Computed values

Within LDA, PbZnO2 in P4mm is found to have a V/N of 16.5 Å³/atom. Within SevenNet-0 (machine-learned potential), MgZr3Ir2NiIn2 in Amm2 is found to have a V/N of 18.9 Å³/atom. AgCu2Ru5 in Cm was studied in r2SCAN, where its DOS within ~0.2 eV of EF equals 0.899 states/eV per atom. Within r2SCAN, BaRuN3 in Pmc21 is found to have a V/N of 18.3 Å³/atom. TaNb2MoS8 in P-6m2 was studied in GFN1-xTB (tight binding) (remark: doubtful: it relaxed to a cell whose proportions differ from the given one's by over 8%), where its V/N equals 16.8 Å³/atom. Within MACE-MPA-0 (machine-learned potential), ordered Ti2Zn0.5Cd0.5 in Pmmn (remark: without LO-TO splitting) is found to have a highest-frequency Γ mode without LO–TO splitting of 266 cm^-1. Within SevenNet-0 (machine-learned potential), ordered In0.6Ga0.4As0.6Sb0.4 in Imm2 is found to have a V/N of 29.7 Å³/atom. Fe5Ge in P-3m1 (+1% (11-20) biaxial strain) was studied in mBEEF, where its magnetic moment equals 2.03 μ_B/atom. Within LDA, BaOsSbO6 in P312 (remark: doubtful) is found to have a V/N of 15.0 Å³/atom. Within r2SCAN+SOC, Pd6CuAuIn2 in P-1 (+1.6% (001) biaxial strain) is found to have a DOS within ~0.4 eV of EF of 0.394 states/eV per atom. chalcopyrite silver aluminium sulfide in I-42d (1 GPa) was studied in HSE12, where its theoretical band gap equals 3.61 eV. Experimentally, AgAlS2 (chalcopyrite, I-42d) at ambient pressure has a band gap of 3.13 eV. TaRuP in Pnma was studied in PET-OMat-S (machine-learned potential), where its formation energy per atom equals -0.77 eV per atom. Within HSE06, HgAsSb in P4/nmm is found to have a DOS within ~0.2 eV of EF of 0.274 states/eV per atom. Ba2MgWO6 (barium magnesium tungstate) in P4/mmm (P4/mmm site ordering, fraction of unlike pairs = 33%) was studied in r2SCAN, where its V/N equals 13.7 Å³/atom. Experimentally, Ba2MgWO6 (Fm-3m) has a volume of 13.35 Å³/atom (diffraction). Within r2SCAN, Ag3Hg in Pm-3m is found to have a V/N of 18.4 Å³/atom. Within PET-OMAD-S (machine-learned potential), HfNbCPb in P-3m1 is found to have a lowest ω_opt(Γ) (< 0 if imaginary) of 43.17 cm^-1. GeSi7 in I-42m was studied in r2SCAN (remark: without LO-TO splitting), where its highest-frequency Γ mode without LO–TO splitting equals 510 cm^-1. Pb3ZrTiSnO9 in Cm (-0.5% (010) biaxial strain) was studied in HSE06, where its theoretical smallest direct gap equals 4.045 eV. Ba3ScRu2O9 in P-3m1 was studied in PBEsol, where its theoretical band gap equals 0.00 eV. In4Al3N7 in R3m was studied in r2SCAN+rVV10, where its conduction-band effective mass equals 0.19 m0. Rb3NbSe3Te in Cm (Cm site ordering, fraction of unlike pairs = 53%) was studied in r2SCAN, where its relative energy E_rel (reference: R3m ordering) equals -0.001 meV/atom. GePb11 in P31m was studied in LDA, where its DOS within ~0.4 eV of EF equals 0.419 states/eV per atom. Within mBEEF, ordered Mg0.5Zn0.5CN2 in R-3m is found to have a V/N of 10.9 Å³/atom. Within r2SCAN, MnFe2Ni2Ir7 in Cmm2 is found to have a magnetic moment of 0.80 μ_B/atom. Within HSE06, Li7TaO6 in R3 is found to have a V/N of 9.1 Å³/atom. Within r2SCAN, La3Ni2Sn7 in Cmmm is found to have a cell parameter a of 4.621 angstrom, a b-axis length of 27.78 angstrom, a unit-cell edge length c of 4.635 angstrom, a calculated density of 7.618 g cm⁻³, a nearest-neighbor distance averaged over all atoms of 2.797 angstrom and a shortest La–neighbor distance in the first coordination shell of 3.273 angstrom. InGaZnO4 (IGZO) in R3m was studied in vdW-DF-C09 (remark: doubtful), where its harmonic average of the effective mass of holes over crystal directions equals 1.090 m0. PdCoSn in P4/nmm was studied in SOGGA, where its V/N equals 15.5 Å³/atom. Co3AuAl4 in P3m1 was studied in r2SCAN+rVV10, where its single-crystal elastic constant C13 equals 80.63 GPa, its single-crystal elastic constant C33 equals 250.5 GPa, its single-crystal elastic constant C44 equals 47.36 GPa, its largest atomic spin magnetic moment equals 1.831 Bohr magnetons, its ν (Hill average) equals 0.363 and its longitudinal wave velocity of the polycrystalline aggregate equals 5.097 km/s. Within PBEsol, LaSeF (lanthanum fluoride selenide) in P63/mmc (under biaxial strain of +2% in the (0001) plane, other dimensions fixed) is found to have a lowest ω_opt(Γ) (< 0 if imaginary) of 73.11 cm^-1, an average high-frequency dielectric constant of 6.464 and a n∞ (orientational average) of 2.542. Cu2ZnSiS4 in Pmn21 was studied in HSE06, where its longest Zn–X distance (X = first-shell neighbor) equals 2.383 angstrom. Pd3Co2In2 in C2/m (+3% (100) biaxial strain) was studied in r2SCAN, where its magnetic moment equals 0.57 μ_B/atom.